DFT results

GGA-PBEsol run on SrZn4Ge3 in P4/mmm finished: N(E) within ~0.2 eV of E_F = 0.225 states/eV per atom, arithmetic mean of the Voigt and Reuss shear moduli = 23.26 GPa, aggregate Young's modulus Y (VRH) = 62.53 GPa, second-order elastic constant C11 = 90.15 GPa, second-order elastic constant C12 = 54.37 GPa, second-order elastic constant C13 = 53.14 GPa
r²SCAN run on Ba7Bi3O2 in I4/mmm finished: calculated E_gap = 0.00 eV
GGA-PBEsol run on In3GaAl2As5P in Cm finished: electron effective mass m* = 0.04 m_0
GGA-PBEsol run on Hf3ZrPd4Ge4 in Pm finished: V/N = 16.5 Å³ per atom
LAK run on WIrO4 in Cmmm, +0.5% biaxial strain in the (100) plane finished: N(E) within ~0.2 eV of E_F = 0.230 states/eV per atom
r²SCAN run on PbZn4Te5 in R-3m, under 1 GPa pressure finished: change in cell volume = -1.695 %
MACE-MPA-0 (machine-learned potential) run on Nb4TiC4 in I4/m finished: lowest Γ-point phonon frequency excluding acoustic modes (imaginary reported as negative) = 164.6 cm^-1
r²SCAN run on InScO3 in R3m finished: electron effective mass m* = 0.31 m_0
revTPSS run on Pb4HgS4Te in I4/m finished: N(E) within ~0.2 eV of E_F = 0.148 states/eV per atom
GGA-PBEsol run on CsHBr2 in I4/mcm, +0.75% [110]/[001] shear strain (remark: doubtful) finished: orientationally averaged effective hole mass (harmonic average) = 1.099 m_0
rSCAN run on SrAgAs in P-6m2 finished: calculated E_gap = 0.00 eV
GGA-PBEsol run on TiV2AlC2 in P63/mmc finished: E_form = -0.71 eV atom⁻¹
rVV10 run on MoSe2 in C2/m, +1.5% biaxial strain in the (100) plane finished: energy relative to the unstrained structure = 4.617 meV atom⁻¹, average in-plane stress (tensile positive) = 2.324 GPa
M08-HX run on Cu2ZnSnS4 in Pmn21, under 4 GPa pressure finished: onset of the high-absorption region (α ≥ 10/μm) = 4.743 eV, reflectivity R(λ = 589 nm) = 15.50 %, 589 nm refractive index = 2.299, extinction coefficient k at 589 nm = 0.000, 193 nm refractive index = 2.771, extinction coefficient k at 193 nm = 0.594 [expt.: Cu2ZnSnS4 (I-4) at ambient pressure: refractive index 2.812 (at 619.9 nm, 300 K, spectroscopic ellipsometry)]
PBEsol+DMFT run on NaPdAu3C6N6 in P312 finished: largest persistent d-electron local moment in the paramagnet = 1.370 μB, largest unscreened (instantaneous) d-shell local moment = 1.553 μB
GGA-PBEsol run on hexagonal Li3Sb in P63/mmc, under biaxial strain of +3.6% in the (0001) plane finished: lowest Γ-point phonon frequency excluding acoustic modes (imaginary reported as negative) = 49.16 cm^-1, average high-frequency dielectric constant = 8.415, isotropically averaged refractive index n(λ → ∞) = 2.901
DFT-LDA run on CrRu3Al2 in Cmmm finished: calculated E_gap = 0.00 eV
SevenNet-0 (machine-learned potential) run on FeNiAs in P-62m finished: E_form = -0.16 eV atom⁻¹
r²SCAN+rVV10 run on Li3MgW2Pd18 in I4mm finished: calculated E_gap = 0.00 eV
r²SCAN+D3(BJ) run on AuCl3 in P21/c, +1% biaxial strain in the (001) plane finished: V/N = 26.1 Å³ per atom [expt.: unstrained AuCl3 (P21/c): volume 26.81 Å³/atom (diffraction)]
PBEsol+D3 run on Ba2C3 in Pnnm finished: V/N = 22.4 Å³ per atom
PET-MAD-S 1.6 (machine-learned potential) run on ZrNbSi2Bi2 in P4mm, ε_[001] = -1.2%, uniaxial finished: energy relative to the unstrained structure = 0.779 meV atom⁻¹, uniaxial stress σ (positive in tension) = -1.076 GPa
revPBE0 run on NiN4H6O4 in C2/m, at 4 GPa finished: calculated direct gap E_g,dir = 4.322 eV, median energy of optical transitions = 10.82 eV
HSE run on Sr2TiSnO6 in Pmm2 finished: calculated direct gap E_g,dir = 4.548 eV